DFT results

Formula; Space group; Method; Remark; Result; measured
CDP; P21/c; DFT-r2SCAN; -; calculated min. direct gap 6.05 eV; -
NaCu3TiSe4; P-43m; DFT-HSE06; -; "calculated min. direct gap 2.78 eV; calculated band gap with SOC 2.37 eV"; -
bismuth telluride iodide; P63mc; DFT-HSE06; -; "calculated min. direct gap 1.74 eV; calculated band gap with SOC 0.43 eV; calculated smallest direct gap including spin–orbit coupling (SOC) 0.45 eV"; "BiTeI (P-3m1): band gap 0.38 eV; BiTeI (trigonal layered ambient-pressure phase, P3m1): band gap 0.38 eV"
C8H8Cu2N8; P21/c; r2SCAN+rVV10; -; calculated min. direct gap 2.78 eV; -
Dy2CBrCl; P3m1; DFT-HSE06; 4f levels left out; calculated min. direct gap 1.55 eV; -
RbKSiSe2S; C2/m; DFT-HSE06; -; "calculated min. direct gap 3.46 eV; calculated band gap with SOC 3.45 eV"; -
RbKSiTe2Se; C2/m; r2SCAN+rVV10; -; "calculated min. direct gap 1.19 eV; calculated band gap with SOC 1.03 eV"; -
NaLiCdBr4; Imma; DFT-HSE06; -; "calculated min. direct gap 4.11 eV; calculated band gap with SOC 4.01 eV"; -
Li6VCl8; Fm-3m; GW (G₀W₀@r2SCAN); -; "calculated min. direct gap 5.07 eV; calculated band gap with SOC 5.07 eV; Z_VBM 0.75; quasiparticle weight at the conduction band minimum 0.75"; -
Ac2AuIrO8; P-1; DFT-HSE06; -; calculated min. direct gap 1.13 eV; -
C15H13F; Cc; DFT-HSE06; -; "calculated min. direct gap 4.25 eV; calculated band gap with SOC 4.23 eV"; -
K2CaMgAs2; P-4m2; DFT-HSE06; -; "calculated min. direct gap 2.03 eV; calculated band gap with SOC 1.91 eV"; -
NiCr2S4; C2/m; GW (G₀W₀@r2SCAN); -; "calculated min. direct gap 1.12 eV; Z_VBM 0.71; quasiparticle weight at the conduction band minimum 0.67"; -
barium metavanadate; C222; GW (G₀W₀@r2SCAN); -; "calculated min. direct gap 5.16 eV; Z_VBM 0.73; quasiparticle weight at the conduction band minimum 0.75; calculated band gap with SOC 5.09 eV; calculated smallest direct gap including spin–orbit coupling (SOC) 5.16 eV"; -
Mn(CO3)2; P21/c; DFT-HSE06; -; calculated min. direct gap 3.02 eV; -
SrCr3O(PO4)3; P21/m; DFT-HSE06; -; calculated min. direct gap 2.85 eV; -
Sr2TeS; R-3m; DFT-HSE06; -; "calculated min. direct gap 3.10 eV; calculated band gap with SOC 2.15 eV; calculated smallest direct gap including spin–orbit coupling (SOC) 3.00 eV"; -
LaMnInSe3; P21/m; DFT-HSE06; -; calculated min. direct gap 2.10 eV; -
TlWF6; P-1; DFT-HSE06; -; calculated min. direct gap 2.04 eV; -
AgNiRhF6; P42nm; DFT-HSE06; -; calculated min. direct gap 2.94 eV; -
PdGeO4; C2/m; DFT-HSE06; -; "calculated min. direct gap 3.41 eV; calculated band gap with SOC 3.12 eV"; -
Cs2CuCdBr6; I4/mmm; DFT-HSE06; -; calculated min. direct gap 1.81 eV; -
C10H4F2; P21/c; DFT-HSE06; -; "calculated min. direct gap 3.68 eV; calculated band gap with SOC 3.68 eV"; -
K5CuAs2; R-3m; DFT-HSE06; -; "calculated min. direct gap 1.62 eV; calculated band gap with SOC 1.39 eV"; -
SmHP4O12; P-1; DFT-HSE06; 4f levels left out; calculated min. direct gap 7.98 eV; -
TlCuSc2S4; Cmcm; DFT-HSE06; -; "calculated min. direct gap 1.53 eV; calculated band gap with SOC 1.26 eV; calculated smallest direct gap including spin–orbit coupling (SOC) 1.52 eV"; -
Bi2ZnO5; Pbca; DFT-HSE06; -; "calculated min. direct gap 1.40 eV; calculated band gap with SOC 1.40 eV; calculated smallest direct gap including spin–orbit coupling (SOC) 1.40 eV"; -
C12H28Br12Cu6N4Pb; R-3; DFT-HSE06; -; "calculated min. direct gap 3.78 eV; calculated band gap with SOC 3.28 eV; calculated smallest direct gap including spin–orbit coupling (SOC) 3.33 eV"; -
C12H32Au2Cl8N2O6; P-1; DFT-HSE06; -; "calculated min. direct gap 2.67 eV; calculated band gap with SOC 2.71 eV; calculated smallest direct gap including spin–orbit coupling (SOC) 2.73 eV"; -
SnGeS3; P21/c; GW (G₀W₀@r2SCAN); -; "calculated min. direct gap 2.70 eV; Z_VBM 0.77; quasiparticle weight at the conduction band minimum 0.78; calculated band gap with SOC 2.54 eV; calculated smallest direct gap including spin–orbit coupling (SOC) 2.69 eV"; band gap 2.23 eV
AsP; C2/m; DFT-HSE06; -; "calculated min. direct gap 0.43 eV; calculated band gap with SOC 0.42 eV; calculated smallest direct gap including spin–orbit coupling (SOC) 0.42 eV"; AsP (alloy, Cmce): band gap 0.23 eV (FTIR absorption)
trinickel tellurate; R-3; r2SCAN+U; -; "calculated min. direct gap 2.80 eV; calculated band gap with SOC 2.74 eV"; Ni3TeO6 (R3): band gap 2.6 eV (single crystal, optical transmittance), optical gap 2.6 eV (roughly, the onset of strong interband transitions, at 4.2 and 300 K, from optical transmittance, on a single crystal)